Simulation summary

Li$_2$FeO$_3$ (space group Cmc2$_1$); LDA+U; net magnetization 0.00 Bohr magnetons per atom
GeSSe, freestanding sheet; HSE06 hybrid DFT; calculated band gap E$_g$ 0.76 eV
InAl$_3$O$_6$ (space group R3); r2SCAN meta-GGA; effective mass of electrons 0.39 m_e
CrTiNbN$_3$ (space group P3m1), biaxial ε$_∥$ = -2%, (0001) plane; GGA-PBE; ε$_⊥$ (normal to the (0001) plane) 1.881 %
BaTe (space group Fm$\bar{3}$m), fixed EuTe cell; GGA-PBE; average nearest-neighbor distance 3.259 angstrom; average nearest-neighbor distance at the 6-coordinate Ba site 3.259 angstrom
HfO$_2$ (space group Pnma); PET-OMAD-S (machine-learned potential); mean atomic volume 20.3 A^3/atom; vs lab value: HfO2 (P21/c): volume 11.53 Å³/atom (diffraction)
LiHTa$_2$O$_6$ (space group R3), at 1.5 GPa; HSE06 hybrid DFT; calculated band gap E$_g$ 4.82 eV
alpha-Co, P$\bar{3}$m1 symmetry prior to optimization; GGA-PBE; N(E) within ~0.2 eV of E$_F$ 0.893 states/eV per atom; spin polarisation in the vicinity of the Fermi level -65.71 %; largest on-site spin moment 1.591 Bohr magnetons; energy relative to hcp 0.00 meV/atom; vs lab value: ordered moment 1.71 μB (powder, for Co)